First-principles data

Ba₅Ga [P4/mmm] by PET-OMat-S (machine-learned potential) => average volume per atom 53.5 Å³/atom
Ag₂CuAl₅ [Cmmm] by PET-MAD-S 1.6 (machine-learned potential) => G_Hill 30.53 GPa, modulus of elasticity (Hill average) 82.81 GPa, Poisson's ratio (Voigt–Reuss–Hill average) 0.356, polycrystalline longitudinal elastic wave velocity vl 4.969 km/s, S-wave velocity of the polycrystalline material 2.348 km/s, Debye temperature (elastic) 315.3 K
Ti₄CoCu₃ [I4mm] by HSE => N(E) within ~0.2 eV of EF 0.529 states/eV per atom
Cu12Zn3Sn [P4/mmm], at 16 GPa by MVS => calculated band gap 0.00 eV
Mg2Zn2S2TeSe [Pm] by GGA-PBEsol => average volume per atom 23.9 Å³/atom
HgVF6 [R-3] by HSE => magnetization M 0.12 μ_B/atom
TiPt₃Ag₂ [Cmmm] by GGA-PBEsol => frequency of the lowest Γ-point optical mode (negative values denote imaginary frequencies) 91.59 cm⁻¹
Sr4Ir4Ga2PbGe [I4mm] by r²SCAN => average volume per atom 24.3 Å³/atom
willemite-II Si₃N₄, (001) biaxial strain, ε∥ = +1.5%, ε⊥ = 0 by GFN1-xTB (tight binding) (remark: doubtful) => hole conductivity effective mass (directional harmonic mean) 2.435 m_e
Rb2CdPbTe4 [I-42m] by GW (G0W0 from HSE06) => calculated band gap 1.04 eV
Co2PdPt2 [C2/m] by PET-OMat-S (machine-learned potential) => G_Hill 75.60 GPa, modulus of elasticity (Hill average) 198.8 GPa, Poisson's ratio (Voigt–Reuss–Hill average) 0.315, polycrystalline longitudinal elastic wave velocity vl 4.352 km/s, S-wave velocity of the polycrystalline material 2.263 km/s, Debye temperature (elastic) 314.2 K
TlAuCdS₂ [P2/c] by HSE => calculated band gap 1.26 eV
VGe₂ [Fddd] by GGA-PBEsol => formation enthalpy -0.22 eV/atom
Al₅As₃Se₃ [Pmm2], P = 1 GPa by r²SCAN (remark: doubtful) => conduction-band effective mass 0.34 m_e
TaWMo₄CuIr [Pmm2], (010) biaxial strain, ε∥ = +3%, ε⊥ = 0 by HSE => strain energy 49.77 meV per atom, average of the two in-plane principal stresses (tension taken as positive) 15.84 GPa
layered LiCrO₂ [R3̄m], uniaxial strain ε = -1.6% along [0001] by MACE-MPA-0 (machine-learned potential) (remark: not the ground state) => frequency of the lowest Γ-point optical mode (negative values denote imaginary frequencies) 164.8 cm⁻¹
Ga₃AlN₃P [Pm] by r²SCAN => cell parameter a 5.429 Å, lattice constant b 3.322 Å, unit-cell parameter c 5.808 Å, density 4.900 g/cm^3, average distance from each atom to its closest neighbor 1.995 Å, β (conventional cell) 90.38 °
Bi₂O₂Se [I4/mmm], [001]–[100] shear strain: +2.25% by vdW-DF2 => calculated minimum direct band gap 1.005 eV
GePbC [P3̄m1] by DFT-LDA => N(E) within ~0.2 eV of EF 0.179 states/eV per atom
CrVO4-type PVO₄ [Cmcm], up-down-up-down spin configuration by HSE => calculated band gap 3.31 eV
TaP [Fm3̄m] by GGA-PBEsol => formation enthalpy -0.48 eV/atom
rock-salt InP [Fm3̄m], (001)-plane biaxial strain: -1% by HSE => average volume per atom 20.3 Å³/atom [observed: unstrained InP (F-43m): volume = 25.03 Å³/atom (diffraction)]
NaLi₂Ba₃SbBi₂ [Cm] by GGA-PBEsol => conduction-band effective mass 0.27 m_e
Zr₂InN MAX phase by SevenNet-0 (machine-learned potential) => average volume per atom 17.8 Å³/atom